First-principles data

Calculations on Ti3FeCo8 [P6_3mc] with PBE yield a largest single-site spin moment (m_max) of 2.170 μB.
Calculations on IrSb3 [Im-3] (-1.6% uniaxial strain along [111]) with MACE-MPA-0+D3(BJ) (machine-learned potential) yield a volume per atom of 24.9 Å^3/atom. Experiment gives unstrained IrSb3 (Im-3) a volume of 24.76 Å³/atom (diffraction).
With PBE, we obtain for YAgGe [P-62m] (under uniaxial strain of -3% in the [11-20] direction) a volume per atom of 20.8 Å^3/atom.
With PBE, we obtain for In2PAs [P-4m2] ((110) biaxial strain, ε = +2%) an εzz (z normal to the (110) plane) of -2.162 %.
With GFN1-xTB (tight binding), we obtain for In3AlN4 [R3m] ((10-10) biaxial strain, ε = -2%) an elastic strain energy of 5.554 meV per atom and an average of the two in-plane principal stresses (tension taken as positive) of -2.721 GPa.
With MACE-MPA-0 (machine-learned potential), we obtain for epsilon-TaN [P-62m] (under uniaxial strain of -1.6% in the [0001] direction) a volume per atom of 11.1 Å^3/atom. Experimentally, unstrained TaN (P-62m) has a volume of 11.34 Å³/atom (diffraction).
Calculations on Ca2SbBr [P-6m2] with PET-OMat-S (machine-learned potential) yield a B0 of 26 GPa.
With SevenNet-l3i5 (machine-learned potential), we obtain for NiAuSn8 [C222] ((100) biaxial strain, ε = -2.4%) an elastic strain energy of 4.458 meV per atom and an average of the two in-plane principal stresses (tension taken as positive) of -1.233 GPa.
With PBE, we obtain for Mn4GaAlB4 [C2/m] (+1.5% biaxial (010) strain at constant perpendicular cell length) (remark: doubtful) an elastic strain energy of 6.083 meV per atom.
With PBE, we obtain for Pt2GeSi [Pmma] (remark: doubtful) a density of states within about 0.2 eV of the Fermi energy of 0.176 states/eV per atom.
With LDA, we obtain for R8 Si [R-3] a volume per atom of 17.4 Å^3/atom. In the lab, Si (Fd-3m) shows a volume of 20.02 Å³/atom (300 K, diffraction).
Calculations on Bi2FeAlO6 [P4/mmm] with LAK (remark: doubtful: it includes the strain energy of another functional's geometry) yield an E_f of -1.75 eV atom⁻¹.
Calculations on PbH2 [Pnma] with PBE yield a volume per atom of 18.1 Å^3/atom.
With BLYP, we obtain for ScTaPd2Pb2 [R3m] a volume per atom of 23.2 Å^3/atom.
Calculations on Hf2ZrSiO8 [Cm] with HSE06@PBE yield a calculated energy gap of 5.53 eV.
Calculations on SrPbRu2O6 [P4/mmm] with PBE yield an E_f of -1.36 eV atom⁻¹.
With PET-OMAD-S (machine-learned potential), we obtain for KAu3NI [P3m1] a volume per atom of 27.4 Å^3/atom.
Calculations on RbCa2AsSe [I-4m2] with PET-OMAD-S+D3(BJ) (machine-learned potential) (remark: without LO-TO splitting) yield an ω_max(Γ) of 258 cm^-1.
Calculations on In3Ga3N4As2 [Cm] with PBE yield a density of states within about 0.4 eV of the Fermi energy of 0.087 states/eV per atom.
With PET-OMAD-S (machine-learned potential), we obtain for HfZr2TaN4 [P3m1] ((0001) biaxial strain, ε = -1%) a volume per atom of 11.1 Å^3/atom.
With LAK, we obtain for KCo2Ga9 [P6/mmm] (remark: doubtful: it includes the strain energy of another functional's geometry) an E_f of -0.16 eV atom⁻¹.
Calculations on BC2N [Pmm2] ((100) biaxial strain, ε = -0.75%) with SevenNet-0+D3(BJ) (machine-learned potential) yield a volume per atom of 5.8 Å^3/atom.
Calculations on Ba2InNbO6 [P4/mmm] (+2% biaxial strain in the (001) plane) with PBEsol yield an εzz (z normal to the (001) plane) of -1.293 %.
With PBE, we obtain for BaAu4As2 [R-3m] a lattice parameter a of 4.615 Å, a cell length c of 25.90 Å, a theoretical density of 11.21 g/cm^3 and a nearest-neighbor distance averaged over all atoms of 2.758 Å.
With PBEsol, we obtain for wurtzite InN [P63mc] an elastic constant C44 of 47.90 GPa, a Voigt-Reuss-Hill Poisson ratio ν_VRH of 0.325, a Vickers hardness (empirical model) of 8.131 GPa, a longitudinal wave speed cL in a polycrystal of 5.472 km s⁻¹, a vt (polycrystal) of 2.784 km s⁻¹ and an elastic-constant Debye temperature TD of 373.4 K. Experimentally, it has a Vickers hardness of 11.2 GPa and a Debye temperature of 660 K (298 K). Experimentally, InN (P63mc) has a C44 of 55 GPa (film, grazing-incidence inelastic x-ray scattering).
Calculations on GaAlSe3 [C2/m] with PET-OMat-S (machine-learned potential) yield an E_f of -0.64 eV atom⁻¹.
Calculations on corundum-type Mg4Ta2O9 (+3% biaxial (11-20) strain at constant perpendicular cell length) with r²SCAN yield a calculated energy gap of 4.75 eV.
Calculations on NbS2 [P63/mmc] with PBE+D3(BJ) yield an out-of-plane (c-axis) ρλ product of 27.84 10⁻¹⁶ Ω m².
With PBEsol, we obtain for Na4PbO3 [Cc] an E_f of -1.28 eV atom⁻¹.
With HSE06@PBE, we obtain for zinc-blende GaN [F-43m] a calculated energy gap of 3.02 eV. When GaN (F-43m) is measured, the band gap is 3.3 eV (cubic).
With PBE+U, we obtain for CaTlNiO4 [P2_12_12_1] a largest single-site spin moment (m_max) of 2.050 μB.
With PBE, we obtain for Ni4GeSi [Pmmn] a largest Ni–ligand distance in the first coordination shell of 2.726 Å.